Experiment gives AsB (F-43m) a bulk modulus of 148 GPa (zinc blende). AM05 gives cubic AsB (space group F4̄3m, No. 216) an incompressibility of 139 GPa.